[rev-vdW-DF2] 2H-WSe2 [P63/mmc], -0.5% uniaxial strain along [11-20]: volume per atom = 20.5 Å³/atom; vs observed: unstrained WSe2 (P63/mmc): volume 20.26 Å³/atom (diffraction)
[SevenNet-0 (machine-learned potential)] RhV [Cmmm], +4.5% (100) biaxial strain: volume per atom = 14.2 Å³/atom; vs observed: unstrained RhV (P4/mmm): volume 13.58 Å³/atom (diffraction)
[r2SCAN] AlTa2B [P6_3/mmc]: volume per atom = 15.0 Å³/atom
[HISS] KO8 [I4mm]: volume per atom = 15.4 Å³/atom